Calculated properties

crystal	symmetry	case	theory	remark	result	expt.
clean (111)-oriented Cu$_2$O surface	-	Cl atom (bonded to Si, and to Cu of the surface) of intact adsorbed SiMe3Cl, areal coverage of 0.81 per square nanometer	PBEsol ΔSCF on r2SCAN+rVV10 geometries	its lab check passed, but had no case like this; another termination may be more stable; the surface is metastable, as it has a lower form; includes a rearrangement of the slab; at best metastable, as a reacted form is lower	core-level Cl 2p3/2 binding energy (from the vacuum level of the adsorbate-free surface, calibrated to one measured line) 205.51 eV	-
reaction Ru(tmm)(CO)3(g) + HCHO(g) → Ru(s) + CH3CCH(g) + 1/2 C2H2(g) + 4 CO(g) + 3/2 H2(g)	-	tmm: trimethylenemethane	CCSD(T) with measured sublimation enthalpies	-	reaction enthalpy at 298 K 3.73 eV	-
Si–O bond scission in Si(CH$_3$)$_2$(OH)–OSi(OH)$_3$ (low-k SiCOH cluster model) by HF together with H$_3$O⁺ in water	-	3 more waters included explicitly, 1 mol dm⁻³ etchant with its components already associated, proceeds directly with no adduct	LC-ωPBE-D3(BJ)/SMD//B3LYP-D4	this method missed its lab check; the change with temperature is unreliable	log10 of the Eyring rate per bond in s⁻¹ (80 °C, 1 mol/L of preassociated etchant) 0.1	-
F diffusion into the Si-terminated ZrSi$_2$(021) surface	-	axes c < a < b, 9.8×10¹⁴ F atoms/cm² adlayer (6 per cell), weakest-bound atom, others on the surface, most stable surface site → most stable site ≤ 2.58 Å deep	rev-vdW-DF2 + harmonic transition-state theory	not checked against measurements; a whole plane shifted sideways, so it may depend on the slab's size; the saddle leads to a state with another adatom moved	log10 of the rate constant in s⁻¹ (200 °C) -31.3; log10 of the rate constant in s⁻¹ (300 °C) -23.6; log10 of the rate constant in s⁻¹ (400 °C) -18.3	-
Au_3 cluster on the clean RuAl(110) surface	-	prior to any reaction with the substrate	RPBE	the same calculation in r2SCAN+rVV10 missed its lab check	energy of the heaped or upright form less the flat-lying form 0.65 eV	-
subsurface interstitial S under the Al-terminated γ-TiAl(110) surface	-	indices of the four-atom cell, 1.5 S atoms/nm², most stable site 2.15 to 5 Å deep	rev-vdW-DF2	this method missed its lab check on pure metals; metastable, as a structure with a displaced host atom lies lower	absorption energy (S taken from gaseous H2S minus H2, negative if exothermic) 0.49 eV; energy relative to S on the surface 2.79 eV	-
a parallel bilayer of GaS sliding from AbbA BccB to AbbA CaaC stacking	-	at +2% biaxial strain, sites lettered from the bottom, anions in capitals	optB86b-vdW	not checked against measurements	energy of a shear domain wall (Frenkel-Kontorova model) 0.702 eV/nm; energy of a tensile domain wall (Frenkel-Kontorova model) 1.108 eV/nm; width of a tensile domain wall (Frenkel-Kontorova model) 6.30 nm	-
Ni2Si	Pnma	-	DFT (r2SCAN)	-	energy of formation -0.53 eV/atom	formation enthalpy -141 kJ/mol (thermochemical value of Oelsen and Samson-Himmelstjerna)
ZnInGaO4	R3m	B on Ga's site, ordered model, neutral, 1e20 defects/cm³	HSE06 (partly with r2SCAN force constants) + T-matrix and Boltzmann transport	the same calculation in r2SCAN missed its lab check; the real, disordered material conducts heat much less well	mean phonon-defect scattering rate from the force-constant change alone (0.5 THz) 0.019 ns⁻¹; mean phonon-defect scattering rate from the force-constant change alone (1.5 THz) 1.7 ns⁻¹	-
HZO	Pc, monoclinic	(Ga$_{\mathrm{Hf}}$ + N$_{\mathrm{O}}$) complex, polar orthorhombic phase, Hf and Zr in alternate (001) planes, charge +3, spin 1/2, on the O site with 1 Hf and 2 Zr at a mean 2.11 Å, about C1 symmetry, nucleus: O with 1 Ga at 1.88 Å, 2 Zr at 2.17 to 2.27 Å and 1 Hf at 2.25 Å, 2.83 Å from the atom with the most spin	r2SCAN on HSE06 geometries	-	quadrupole coupling eQVzz/h of ¹⁷O -2.21 MHz; net spin on the atom (in its Voronoi cell) 0.013 electrons	-
iPr-dad adsorbed on Al-terminated NiAl(100)	-	iPr-dad: 1,4-diisopropyl-1,4-diazabutadiene	optB88-vdW//rev-vdW-DF2	the same calculation in rev-vdW-DF2 missed its lab check on binding energies	harmonic free energy of adsorption at 10 Pa (200 °C) -2.81 eV; harmonic free energy of adsorption at 10 Pa (300 °C) -2.48 eV; harmonic free energy of adsorption at 10 Pa (400 °C) -2.16 eV	-
individual palladium adatom on the surface of monolayer 1T-HfS$_2$	-	-	r2SCAN+rVV10	-	distance to the nearest S atom (at its lowest site) 2.35 Å; height above the clean surface's outermost atom (at its lowest site) 0.69 Å; Bader charge (at its lowest site) 0.02 e; magnitude of its Hirshfeld spin moment (at its lowest site) 0.00 μB	-
Mo	Im-3m	H-P pair (interstitial H and P on Mo's site), 108-site supercell, 2.91 Å apart, sharing 2 host neighbours, H beside 4 Mo	DFT (r2SCAN)	-	change in the relaxation volume on pairing 0.2 Å³; largest displacement of a host atom 0.09 Å; Bader charge of H -0.53 e; shortest H-Mo distance 1.83 Å; Bader charge of P -1.00 e; shortest P-Mo distance 2.66 Å	-
amorphous gallium zinc oxide with an atomic Ga:Zn ratio of 1:2	-	Zn atom (neighbours O at 1.88, 1.95, 2.01 and 2.01 Å; nearest metal Zn at 2.89 Å; 2.44 Å from the defect) at interstitial H (charge +1; as a hydroxyl; nearest metals Zn at 2.4 Å, Zn at 2.4 Å, Zn at 2.4 Å, Ga at 2.6 Å and Zn at 2.8 Å)	HSE06 ΔSCF on r2SCAN geometries	not checked against measurements; a learned potential made the glass; includes a lasting rearrangement of the glass; without the cell's charged background, about 0.2 eV higher per unit of positive charge	core-level Zn 2p binding-energy shift (relative to its element's mean in the defect-free film) -0.41 eV	-
amorphous 1:4:1 indium-gallium-zinc oxide	-	H atom (neighbours Ga at 1.57 Å (which has 3 O); nearest O at 2.63 and 2.69 Å) at an O vacancy holding two H (charge +2; as one H on metal and a hydroxyl; the missing O was bonded to 2 Ga and 1 Zn; nearest metals Ga at 1.9 Å, Ga at 2.2 Å, Zn at 2.6 Å, Ga at 3.0 Å and Ga at 3.6 Å)	DFT (r2SCAN)	such values missed their lab check, which had only other elements; a learned potential made the glass	quadrupole coupling C_Q of ²H 0.074 MHz; field-gradient asymmetry η 0.16	-
reaction of Sn(OH)$_3$Cl with H$_2$O to form Sn(OH)$_4$ and HCl in the gas phase	-	-	transition-state theory with Eckart tunneling on CCSD(T)//ωB97X-D3(BJ)	the same calculation in ωB97M-V missed its lab check on rates; its basis overbinds saddles with such heavy atoms, so the barrier is probably too low	log10 of the rate constant in cm³ molecule⁻¹ s⁻¹ (100 °C, high-pressure limit) -20.4; log10 of the rate constant in cm³ molecule⁻¹ s⁻¹ (200 °C, high-pressure limit) -19.1; log10 of the rate constant in cm³ molecule⁻¹ s⁻¹ (300 °C, high-pressure limit) -18.2; log10 of the rate constant in cm³ molecule⁻¹ s⁻¹ (400 °C, high-pressure limit) -17.6	-
tantalum disilicide	P6$_2$22, hexagonal	suspended 0.45 nm diameter [10$\bar{1}$0]-oriented nanowire, 9 atoms/cell, cell formula Ta$_3$Si$_6$, 300 K, I ∥ wire axis	DFT (r2SCAN)	not checked against measurements; partly reconstructed from the ideal cut	ballistic conductance (Fermi level shifted by -0.2 eV) 1.98 G₀; ballistic conductance (Fermi level shifted by -0.1 eV) 2.00 G₀; ballistic conductance (Fermi level shifted by +0.1 eV) 1.56 G₀; ballistic conductance (Fermi level shifted by +0.2 eV) 1.21 G₀	-
Rh interstitial in a-ZnSnO$_3$	-	charge state +3, E$_F$ at midgap, averaged over the lowest-energy site of each cell	DD-PBE0 on r2SCAN geometries	not checked against measurements; a learned potential made the glass	solution energy (against a free Rh atom) -6.15 eV	-
gas-phase protolysis SiCl(CH3)3 + CH3C(O)OH → Si(CH3)3(OC(CH3)(O)) + HCl	-	-	PBE0-D3(BJ)//ωB97X-D3(BJ)	the same calculation in ωB97M-V missed its lab check on activation energies	activation enthalpy at 298 K (from separated reactants, singlet path) 85.1 kJ/mol	-
thermal ALD cycle PtF$_6$ / purge / NH$_3$ / purge for Pt on Pt(111)	-	doses: 10 Pa for 2 s then 100 Pa for 10 s, with 5 s purges	a mean-field microkinetic model on r2SCAN+rVV10//rev-vdW-DF2 (worse than guessing on published processes)	this model missed its lab check; saturation is unsure, as dense layers rebuild the surface; near this end, the outcome rests on a by-product's vapour pressure, which is very unsure	highest temperature of the ALD window (scanned from 50 to 400 °C) 225 °C	-
bixbyite yttrium oxide	-	(Zr$_{\mathrm{Y}}$ + H$_{\mathrm{i}}$) complex, charge -1, C1 symmetry, local vibrational mode: the 2nd highest of 3	DFT (r2SCAN)	-	harmonic wavenumber 1116 cm-1; harmonic wavenumber (D in place of the defect's H) 802 cm-1	-
amorphous indium gallium oxide with an atomic In:Ga ratio of 1:2	-	In atom (bonded to 5 O; 3.17 Å from the defect) at an O vacancy (charge 0; the missing O was bonded to 1 In and 2 Ga; nearest metals Ga at 1.5 Å, In at 1.9 Å, Ga at 2.4 Å, In at 3.2 Å and Ga at 3.6 Å)	DFT (r2SCAN)	not checked against measurements; a learned potential made the glass; with the core hole its sign may differ	initial-state In 1s binding-energy shift (relative to its element's mean in the defect-free film) 0.52 eV; initial-state In 1s binding-energy shift (relative to the same atom without the defect) -0.01 eV	-
the aqueous cleavage of the Si-O bond of SiF3-OSiH3 (a cluster model of SiO2) by F⁻	-	4 further explicit waters, etchant at 1 mol/L, associative path	DLPNO-CCSD(T)/CBS//B3LYP-D4 plus ωB97M-V/SMD solvation	this method missed its lab check	Gibbs energy of the product complex relative to the separated reactants (25 °C) -20.2 kJ/mol	-
surface reaction SiCl$_4$_ad → SiCl$_3$_ad + Cl_ad on Si-terminated WSi$_2$(112) (tetragonal phase) in the presence of 2.4 coadsorbed O per nm²	-	lateral cell area: 1.24 nm²	RPBE//rev-vdW-DF2	not checked against measurements; the layer rearranges into a lower form than its reference; the surface itself rearranges; the layer has a lower arrangement that the search missed	reaction energy (each species adsorbed separately) -1.47 eV	-